Computed values

Formula & Symmetry & Case & Functional & Remark & Volume per atom [A^3/atom] & observed \\
\hline
Pd12AuPb3 & P4/mmm & - & DFT-PBEsol & - & 16 & - \\
KF2H & R-3m & - & PET-MAD-S 1.6 (machine-learned potential) & - & 17 & KF2H (I4/mcm): volume 13.68 Å³/atom (diffraction) \\
Cd$_6$S$_5$Te & R3 & at a pressure of 4.5 GPa & Stillinger-Weber (force field) & - & 24 & - \\
Ti3Pt4 & I4/mmm & - & DFT-r2SCAN & - & 16 & - \\
HgMoF$_6$ & P6$_3$/mmc & - & DFT-r2SCAN & - & 18 & - \\
Ba$_2$RhPdSn$_4$ & Amm2 & under biaxial strain of -3% in the (100) plane & DFT-PBEsol & - & 26 & - \\
A15 V$_3$Ni & - & under biaxial strain of +1.2% in the (001) plane & MEAM (force field) & - & 13 & - \\
Mg$_4$LaGe$_3$ & P4/mmm & - & r2SCAN+SOC & - & 22 & - \\
chalcostibite CuSbS2 & Pnma & at 4.5 GPa & MACE-MPA-0 (machine-learned potential) & - & 20 & CuSbS2 (Pnma) at ambient pressure: volume 20.69 Å³/atom (diffraction) \\
ZrSc$_2$Pt$_3$In$_3$ & Amm2 & - & DFT-PBEsol & - & 19 & - \\
ZrTaNi$_2$Ge$_4$ & P4mm & - & DFT-PBEsol & - & 15 & - \\
YCoIn$_5$ & P4/mmm & uniaxially strained by +2.4% along [001] & BLYP & - & 25 & - \\
AgCuBi & I4/mmm & -1.2% uniaxial strain along [100] & DFT-PBEsol & - & 19 & - \\
Cs$_2$CrO$_3$ & Cmce & - & PBE+U & - & 23 & - \\
HgZn2Cd2STe4 & P1 & P1 order with 56% unlike pairs & Stillinger-Weber (force field) & - & 30 & - \\
PbCdSSe & R$\bar{3}$m & - & PET-MAD-S 1.6 (machine-learned potential) & - & 25 & - \\
Cd$_5$HgS$_5$Te & P3m1 & at a pressure of 4 GPa & Stillinger-Weber (force field) & - & 25 & - \\
Sn$_2$Pb$_2$SSe$_3$ & P3m1 & at a pressure of 4.5 GPa & PET-OMAD-S (machine-learned potential) & - & 30 & - \\
TiFe3Al2 & P4/mmm & -2.4% biaxial strain in the (001) plane & DFT-PBEsol & - & 12 & - \\
TiIn$_2$AlO$_6$ & R3 & under biaxial strain of -2% in the (0001) plane & DFT-r2SCAN & - & 11 & - \\
Cd$_3$HgS$_2$Se$_2$ & R3m & - & DFT-PBEsol & - & 27 & - \\
Cd$_3$Hg$_2$Se$_3$TeS & Cm & - & DFT-r2SCAN & - & 30 & - \\
Cu$_2$HgGeS$_3$Se & Cm & - & DFT-PBEsol & - & 20 & - \\
FeInF$_6$ & R$\bar{3}$m & - & HISS & not the ground state & 11 & - \\
TaNb$_2$W$_5$ & Amm2 & - & DFT-PBEsol & - & 16 & - \\
C$_{12}$H$_8$N$_2$O$_4$ & P$\bar{1}$ & - & r2SCAN+D3(BJ) & - & 9 & volume 9.78 Å³/atom (298 K, diffraction) \\
LaAuSi & P63mc & - & SevenNet-l3i5 (machine-learned potential) & doubtful & 24 & - \\
TaNb$_5$C$_6$ & R32 & under biaxial strain of -1.5% in the (0001) plane & DFT-PBEsol & - & 13 & - \\
HfTiGe$_2$O$_8$ & I$\bar{4}$ & under biaxial strain of +0.8% in the (001) plane & DFT-PBEsol & - & 10 & - \\
Co$_3$Ir & P3m1 & - & DFT-PBEsol & - & 12 & - \\
HfCo2NiSi5 & P3m1 & -0.8% uniaxial strain along [0001] & DFT-r2SCAN & - & 14 & - \\
BaCoO$_2$H & P4/mmm & - & AM05 & - & 11 & - \\